Simulation summary

CHGNet 0.3.0 (machine-learned potential) predicts that O4 Ti1 V1 [P-421m] (+0.5% equibiaxial strain in (001)) has a cell volume per atom of 10.5 A^3/atom.

GGA-PBEsol gives ordered Hg0.5Zn0.5Te [P-4m2] (-2.25% strain applied along the [110] axis) an a of 4.412 Å, a c lattice constant of 6.366 Å, a density of 6.988 g/cc, a ⟨d_NN⟩ of 2.683 Å, a shortest Zn–neighbor distance in the first coordination shell of 2.643 Å and a maximum first-shell Zn–neighbour separation r_max of 2.643 Å.

SevenNet-l3i5 (machine-learned potential) gives HfSi7C8 [P3m1] (remark: without LO-TO splitting) a highest-frequency Γ mode without LO–TO splitting of 885 cm^-1.

GGA-PBEsol predicts that orthorhombic CoSb2 (+2% [010] uniaxial strain, lateral dimensions fixed) has an electronic DOS in a window of about ±0.2 eV centered on the Fermi energy of 0.315 states/eV per atom, a ΔE vs. the undeformed cell of 5.998 meV/atom and a uniaxial stress σ (positive in tension) of 4.854 GPa.

Experimentally, Ga0.75Al0.25As (alloy, F-43m) has a band gap of 1.81 eV (film, 300 K, direct, reflectivity). PBE0@PBE predicts that AlGa3As4 [Cm] (Cm order with 46% unlike pairs) has a computed bandgap of 2.26 eV.

GGA-PBEsol gives Al2 Ca1 Hf1 O6 [R32] a m_e* of 0.68 m0.

optB88-vdW predicts that Se10 Sn4 Zr1 [P-3m1] (in the Sn4GeSe10 lattice) (remark: doubtful: the gap is so narrow that the bands may be inverted) has an orientationally averaged effective hole mass (harmonic average) of 0.455 m0.

r2SCAN+rVV10 predicts that ordered Ge0.25Si0.75C [Pmm2] has a cell volume per atom of 11.3 A^3/atom.

PBE+U gives Gd1 Na4 Sn6 [P63/mmc] a magnetization M of 0.67 Bohr magnetons per atom.

In experiments on O2 Sn1 (phase not stated), the band gap is 3.6 eV (macroscopic bulk). r²SCAN gives O2 Sn1 [P6222] a computed bandgap of 2.59 eV.

In the lab, unstrained CdS (hawleyite, F-43m) shows a refractive index of 2.5 (at 589 nm). In the lab, unstrained CdS (zincblende, F-43m) shows an electronic permittivity of 5.27. GGA-PBE gives hawleyite (CdS) (+3% equibiaxial strain in (111)) (remark: doubtful) an ε_∞ (isotropic average) of 6.552 and an orientationally averaged refractive index in the long-wavelength limit of 2.560.

GGA-PBEsol gives Ge1 N4 Si1 Ti1 [Pm] a density of 3.993 g/cc, a ⟨d_NN⟩ of 1.798 Å, an a of 7.913 Å, a unit-cell parameter b of 3.063 Å, a c lattice constant of 7.930 Å and an angle β between the conventional lattice vectors a and c of 117.7 degrees.

GFN1-xTB (tight binding) gives Co3 Pd1 Si4 [R3] a cell volume per atom of 12.3 A^3/atom.

LDA gives ordered SnTe1.5S0.5 [Cm] (+3% equibiaxial strain in (010)) an electronic DOS in a window of about ±0.4 eV centered on the Fermi energy of 0.421 states/eV per atom.

HSE gives a 2D sheet of ordered Hf0.5Zr0.5S2 (biaxial in-plane strain ε = +1.5%) a conduction band minimum below the vacuum level of 4.92 eV.

r²SCAN gives Ag3 Cu3 In2 [Pm] (remark: doubtful: it includes the strain energy of another functional's geometry) a formation enthalpy of 0.05 eV per atom.

GGA-PBEsol gives Co4 Mn1 P4 W3 [Pm] (+0.8% equibiaxial strain in (010)) a magnetization M of 0.30 Bohr magnetons per atom.

GGA-PBEsol gives ordered Si0.5Ge0.5 [P21/m] (+2% biaxial strain in (001), no Poisson relaxation) a softest optical mode frequency at q = 0 (negative if unstable) of 81.59 cm^-1.

GGA-PBEsol gives ordered In0.2Ga0.4Al0.4N [Cm] (+0.8% strain applied along the [001] axis) a computed smallest valence-to-conduction band gap at the same k-point of 1.565 eV.

rev-vdW-DF2 predicts that Sn3PtSe8 [P-3m1] (+0.8% biaxial strain in the (0001) plane) has a cell volume per atom of 24.8 A^3/atom.

r2SCAN+rVV10 predicts that demicheleite-(Br) (BiSBr) [Pnma] (+3.6% strain applied along the [010] axis) has an orientationally averaged effective hole mass (harmonic average) of 1.044 m0, a ΔE vs. the undeformed cell of 5.352 meV/atom and a uniaxial stress σ (positive in tension) of 1.703 GPa.

LDA gives Ge1 S1 Se1 [P3m1] a cell volume per atom of 20.0 A^3/atom.

As measured, Nb1 P1 (I41md) has a highest zone-centre phonon of 391 cm⁻¹ (single crystal, Raman at room temperature). GGA-PBE predicts that Nb1 P1 [I41md] (remark: without LO-TO splitting) has a highest-frequency Γ mode without LO–TO splitting of 386 cm^-1.

r2SCAN+rVV10 gives Al2 Hf1 O6 Sr1 [I-42m] (remark: doubtful: it includes the strain energy of another functional's geometry) a formation enthalpy of -3.43 eV per atom.